First-principles data

R-Nb2O5 [C2/m], uniaxial strain ∥ [001]: -3%; PET-OMat-S (machine-learned potential); mean atomic volume 14.4 Å³/atom; vs experimental value: unstrained Nb2O5 (C2/m): volume 14.64 Å³/atom (diffraction)
tetragonal NaGaS2 [I-42d]; r2SCAN; mean atomic volume 22.8 Å³/atom
monoclinic InGa5Te3Se3 [Cm], uniaxial strain ∥ [010]: +1%; rVV10; mean atomic volume 29.4 Å³/atom
tetragonal HfTaZn2 [P4/mmm]; PBEsol; mean atomic volume 16.3 Å³/atom
orthorhombic HfZrNi2 [Amm2]; PBEsol; mean atomic volume 15.9 Å³/atom
monoclinic AgInS2O8 [C2/m]; PBEsol; mean atomic volume 13.7 Å³/atom
Mg3HgTe4 [P-43m]; PET-OMAD-S (machine-learned potential); mean atomic volume 33.6 Å³/atom
orthorhombic Hf2N [Pnnm]; r2SCAN; mean atomic volume 15.3 Å³/atom